Simulation summary

ZnMnCdTe3(010) slab (Imm2), 8.8 Å film / PBEsol / electron affinity 4.26 eV
HfSiC2(11-20) slab (R3m), 8.2 Å film / PBEsol / electron affinity 3.10 eV
InSbSTe2 (R3m), free-standing 2D crystal, 3 layers / PBE+D3(BJ) (remark: doubtful) / electron affinity 4.82 eV
In2CTe(11-20) slab (R3m), 7.9 Å film / PBEsol / electron affinity 4.20 eV
zinc-blende GaN(110) slab, 9.7 Å film / LDA / electron affinity 4.47 eV; vs measured: GaN (wurtzite, P63mc): electron affinity 4.1 eV (298 K)
Ga6TeS2Se3, free-standing 2D crystal / r²SCAN (remark: doubtful) / electron affinity 3.63 eV
pyrite-type GeO2(001) slab, 4.8 Å film / HSE06@PBE / electron affinity 6.26 eV
HgCd3Te4(010) slab (Cm), 9.2 Å film / LDA / electron affinity 4.01 eV
alpha-GeSe (Pnma), sheet, 3 layers / HSE06 / electron affinity 3.44 eV; vs measured: GeSe (Pnma): electron affinity 4.27 eV (ionisation energy less the band gap)
SnCd2O4, (010) slab, about 10 Å thick, with Mg for the outermost Cd / HSE06 / electron affinity 4.81 eV
AlSb (F-43m), (110) surface, 8.8 Å film / HSE06@PBE / electron affinity 3.85 eV; vs measured: electron affinity 3.65 eV (single crystal, (110) face, photoelectric threshold minus gap)
IrBr3 (C2/m), sheet, 1 layer / HSE06@PBE / electron affinity 3.48 eV
ZnPS3 (C2/m), free-standing 2D crystal, 1 layer / HSE06@PBE / electron affinity 3.36 eV
3C-SiC(110) slab (F-43m), 13.9 Å film, hydrogen-capped / PBE+D3(BJ) / electron affinity 3.39 eV
NaTaO3 (R3c), (11-20) surface, 8.2 Å film / rev-vdW-DF2 / electron affinity 3.86 eV
Pb2SeTe (Pmc21), (010) surface, 7.5 Å film / PBEsol / electron affinity 2.94 eV
GaInSSe (Cm), free-standing 2D crystal, 2 layers / rev-vdW-DF2 (remark: doubtful) / electron affinity 4.76 eV
alpha-SnS (Pnma), (110) surface, 3.8 Å film / HSEsol / electron affinity 4.19 eV; vs measured: SnS (Pnma): electron affinity 3.65 eV (single crystal, 300 K, XPS and IPES)
ZnGeN2 (P21/c), (010) surface, 15.9 Å film / HSE06@PBE / electron affinity 4.01 eV
CuPt-ordered Ga2PAs(11-20) slab (R3m), 8.0 Å film / PBE0@PBE / electron affinity 3.38 eV
wurtzite CdTe(11-20) slab, 9.2 Å film / PBE0@PBE / electron affinity 3.27 eV; vs measured: CdTe (F-43m): electron affinity 4.28 eV (p-type)
hexagonal ZnTe(11-20) slab (P63mc), 8.6 Å film / r²SCAN / electron affinity 2.97 eV; vs measured: ZnTe (zincblende, F-43m): electron affinity 3.53 eV (300 K)
LiNO2(010) slab (Imm2), 12.9 Å film / HSE06@PBE / electron affinity 4.50 eV
In2O3 (Pbcn), (010) surface, 11.0 Å film / BLYP / electron affinity 5.73 eV; vs measured: In2O3 (Ia-3): electron affinity 4.5 eV
InS (P63/mmc), free-standing 2D crystal, 1 layer / PBE+D3 / electron affinity 4.70 eV
AlBN2(11-20) slab (P3m1), 7.2 Å film / PBE0@PBE / electron affinity 1.83 eV
Hf2Zr2S4Te3Se, sheet / HSEsol (remark: doubtful: the k-points may have missed a band edge, or a crossing of bands) / electron affinity 5.04 eV
monoclinic HfO2(001) slab, 7.8 Å film / PBEsol (remark: doubtful: the cells may differ in a second way, such as a distortion that only some of them made, so their differences needn't come from the stated change) / electron affinity 3.09 eV; vs measured: HfO2 (phase not stated): electron affinity 2.5 eV
GaInP2(11-20) slab (P3m1), 4.0 Å film / PBEsol / electron affinity 3.84 eV
GeBiSbTe3Se, free-standing 2D crystal / PBE / electron affinity 4.33 eV
PbBr2 (R-3m), free-standing 2D crystal, 2 layers / HSE06 / electron affinity 4.06 eV
BN, silicon dopant on a boron site in a sheet, 1 in 16 / PBE / electron affinity 3.01 eV